[SevenNet-0 (machine-learned potential)] PtPdGe2 (Pmn21), -1% uniaxial strain along [100]: cell volume per atom = 16.7 Å^3/atom
[MACE-MPA-0 (machine-learned potential)] CdSnO3 (C2/m): cell volume per atom = 14.5 Å^3/atom
[r2SCAN] NaMnBi (P4/nmm), -1.5% isotropic strain within the (110) plane: cell volume per atom = 25.7 Å^3/atom
[GFN1-xTB (tight binding)] ordered Sn0.25Si0.25Ge0.5 (P-4m2), +2% isotropic strain within the (001) plane: cell volume per atom = 25.6 Å^3/atom
[PBE] ZrGeSi4N8 (Pm), -2.4% isotropic strain within the (001) plane: cell volume per atom = 11.7 Å^3/atom
[AM05] SnHfO4 (Pnc2): cell volume per atom = 12.1 Å^3/atom
[r2SCAN] platinum difluoride (PtF2) (P4_2/mnm): cell volume per atom = 14.0 Å^3/atom
[PBE] BaAl2HfO6 (R32): cell volume per atom = 11.2 Å^3/atom
[PET-OMAD-S (machine-learned potential)] defect chalcopyrite zinc indium telluride, -0.5% isotropic strain within the (001) plane: cell volume per atom = 32.5 Å^3/atom
[PBE] ordered NiGe0.5Si0.5 (Pmc2_1), +2% [001] uniaxial strain: cell volume per atom = 13.1 Å^3/atom
[r2SCAN] In2AlGaN3As (Cm): cell volume per atom = 15.5 Å^3/atom
[LDA] indium disilicate (In2Si2O7) (C2/m), +3% isotropic strain within the (100) plane: cell volume per atom = 12.1 Å^3/atom; vs experiment: unstrained In2Si2O7 (C2/m): volume 11.89 Å³/atom (300 K, diffraction)
[r2SCAN] HfNb3O8 (Pmmm): cell volume per atom = 12.0 Å^3/atom
[PBE+D3(BJ)] CuCl (P42/ncm): cell volume per atom = 21.1 Å^3/atom; vs experiment: CuCl (P63mc): volume 21.25 Å³/atom (diffraction)
[PBE+D3(BJ)] ordered W0.5Mo0.5Se1.5Te0.5 (P3m1), -0.75% [1-100] uniaxial strain: cell volume per atom = 20.7 Å^3/atom
[AM05] Pb2SnS2Se (Cm): cell volume per atom = 26.0 Å^3/atom